compound, symmetry, system, method, remark, result, expt.
AlN₅Sc₄, "C2/m, no. 12", "(100)-oriented surface, 13.5 Å thin film", PBEsol, -, work function φ 3.25 eV, -
Ga₄Se₃Te, "Cm, no. 8", "atomically thin sheet, 2-layer", PBE+D3, -, ionisation energy 4.91 eV, -
CdP2, I4122, -, PET-OMat-S+D3(BJ) (machine-learned potential), -, enthalpy of formation -0.07 eV atom⁻¹, -
Ag₈CdLi₄Mg₂Zn, "P2/m, no. 10", -, PBE, -, enthalpy of formation -0.21 eV atom⁻¹, -
InN₄ScY₂, "I4/mmm, no. 139", "(100)-oriented surface, 4.8 Å thin film", r²SCAN+SOC, doubtful: it includes the strain energy of another functional's geometry, γ_surf 1.02 J m⁻², -
half-Heusler ScAuSn, F-43m, "(110) surface, 6.8 Å film", vdW-DF-C09, doubtful: it includes the strain energy of another functional's geometry, γ_surf 1.65 J m⁻², -
Mn2CoAu, P4/mmm, "(110) surface, 8.4 Å film", PBEsol, not the ground state, net magnetic moment μ 2.26 μB/atom, -
Pd2Au3CuSbSi3, Pm, -, PBEsol, -, DOS near EF (about ±0.4 eV) 0.376 states/eV per atom, -
cubic zinc sulfide, -, "(110)-oriented surface, 5.7 Å thin film", PBEsol, -, electron affinity (EA) 3.68 eV, "electron affinity 3.8 eV ((110) face, photoemission ionisation energy minus band gap)"
CSi₁₀Sn, "Cm, no. 8", -, PBE, -, atomic volume 19.5 Å³/atom, -
Ge₃N₈Si₃, "P-6, no. 174", "C(N) center (next to 2 Ge and 1 Si), sublattice concentration 1/16", optB86b-vdW, doubtful: it includes the strain energy of another functional's geometry, energy of substitution 3.18 eV, -
GeInO₇ScSi, "P1, no. 1", "N(O) center (site 2 of 7), sublattice concentration 1/21", PBE, -, unit-cell edge length a 4.879 angstrom; b 5.508 angstrom; unit-cell edge length c 5.543 angstrom; mean dopant–nearest-neighbour distance 1.825 angstrom; ΔV/V (per-atom volumes) 0.881 %, -
AgMg, "Pm-3m, no. 221", "(110)-oriented surface, 6.9 Å thin film", EAM (force field), -, γ_surf 0.66 J m⁻², -
Ge4SeS3, Pm, -, PET-OMAD-S (machine-learned potential), doubtful: it includes the strain energy of another functional's geometry, enthalpy of formation -0.28 eV atom⁻¹, -
PtSSe, -, atomically thin sheet, PBEsol, doubtful, electron affinity (EA) 4.79 eV, -
Tl3Cl2I, P-6m2, "(11-20) surface, 9.2 Å film", LDA, -, theoretical electronic band gap 2.42 eV, -
zirconium titanate (ZrTiO₄), "Pmc2₁, no. 26", "P(O) center (next to 1 Ti and 2 Zr), sublattice concentration 1/16", r2SCAN, -, energy of substitution 6.44 eV, -
BaCdFSb, "P4/nmm, no. 129", "(100)-oriented surface, 6.8 Å thin film", HSE06@PBE, -, ionisation energy 3.47 eV, -
NiSe, P4/nmm, "sheet, 1 layer", PBE+D3(BJ), doubtful, work function φ 4.55 eV, -
CaGe₂Pd₂, "I4/mmm, no. 139", "(100)-oriented surface, 8.5 Å thin film", PET-OMAD-S (machine-learned potential), -, γ_surf 1.01 J m⁻², -
Au₂IrPt, "P-6m2, no. 187", "(11-20)-oriented surface, 8.3 Å thin film", SevenNet-0 (machine-learned potential), -, γ_surf 1.48 J m⁻², -
GeSi₇W₄, "Amm2, no. 38", "neutral V(Si) center (site 4 of 5), supercell size: 36 atoms", PBEsol, -, DOS near EF (about ±0.4 eV) 0.298 states/eV per atom, -
Heusler AlNbRu₂, -, "Pb(Al) center, sublattice concentration 1/8", PBEsol, -, energy of substitution 2.86 eV, -
HfO₈Zr₃, "Pmm2, no. 25", -, HSE06@PBE, -, theoretical largest spacing between adjacent energy levels near the Fermi level 6.169 eV; theoretical gap between the highest occupied and lowest unoccupied levels 6.169 eV, -
orthorhombic calcium chloride, "Pnnm, no. 58", "(010)-oriented surface, 6.5 Å thin film", r2SCAN, -, γ_surf 0.31 J m⁻², -
sodium zinc antimonide (NaZnSb), "P4/nmm, no. 129", "(100)-oriented surface, 6.6 Å thin film", WC, doubtful: the gap is so narrow that the bands may be crossed or inverted, theoretical electronic band gap 0.11 eV, -
In4AlAs5, R3m, -, PBEsol+D3(BJ), doubtful: it includes the strain energy of another functional's geometry, enthalpy of formation -0.19 eV atom⁻¹, -
CHfN₂Ti₂, "Imm2, no. 44", -, PET-OMat-S (machine-learned potential), -, atomic volume 10.6 Å³/atom, -
Ga3Al2As4Sb, Cm, "Pb substituting for Ga (site 1 of 3), 1 in 9", HSE06, doubtful, cell spin magnetic moment 0.500 μ_B; max. atomic spin moment ms 0.027 μ_B, -
CaO₆RuSrTi, "Pmmm, no. 47", -, SevenNet-l3i5 (machine-learned potential), doubtful: the cell and its end members may not have kept one structure, "energy of mixing ΔE_mix (reference states: Sr₂TiRuO₆ and Ca₂TiRuO₆, both in space group P4/mmm) 0.202 meV per atom", -
AgSe, F-43m, "(110) surface, 10.5 Å film", revPBE+D3(BJ), doubtful: it includes the strain energy of another functional's geometry, γ_surf 0.58 J m⁻², -
calcium diazenide (CaN₂), "I4/mmm, no. 139", -, PBEsol, -, unit-cell edge length a 3.548 angstrom; unit-cell edge length c 5.914 angstrom, "a = 3.575, c = 5.984 Å (298 K, powder X-ray diffraction)"